DFT results

PET-OMAD-S (machine-learned potential) gives Sc3Ta3Ga2N2 (space group Amm2) an incompressibility of 144 GPa. PET-MAD-S 1.6 (machine-learned potential) gives Ag3Zn7 (space group P3m1) an incompressibility of 87 GPa. PBE predicts that NiZnSe2 (space group R-3m) has an incompressibility of 83 GPa. MACE-MPA-0+D3(BJ) (machine-learned potential) gives Si3GeC4 (space group P-43m) an incompressibility of 211 GPa. MACE-MPA-0 (machine-learned potential) predicts that CdHgSSe (space group P3m1) has an incompressibility of 43 GPa. MEAM (force field) gives fcc Co an incompressibility of 195 GPa. In experiments on it, the bulk modulus is 182 GPa (300 K). r2SCAN gives SnGe2O6 (space group C2) an incompressibility of 32 GPa. CHGNet 0.3.0 (machine-learned potential) predicts that MoO3 (space group P4/nmm) has an incompressibility of 95 GPa. PET-OMAD-S (machine-learned potential) predicts that K2AgInCl6 (space group Fm-3m) has an incompressibility of 32 GPa. PBE gives SrCaPBr (space group P4/mmm) an incompressibility of 41 GPa. MACE-MPA-0+D3(BJ) (machine-learned potential) gives Y2AsPO8 (space group I-4m2) an incompressibility of 139 GPa. PBEsol predicts that AlInP2 (space group P-4m2) has an incompressibility of 77 GPa. MACE-MPA-0 (machine-learned potential) predicts that LuTiB4 (space group Immm) has an incompressibility of 242 GPa. PBE predicts that RbKLa2Te4 (space group C2/m) has an incompressibility of 24 GPa. PET-MAD-S 1.6+D3(BJ) (machine-learned potential) predicts that SnPt2S2Se4 (space group C2) has an incompressibility of 41 GPa. PBE predicts that Zn5S2Se2Te (space group I-4m2) has an incompressibility of 59 GPa.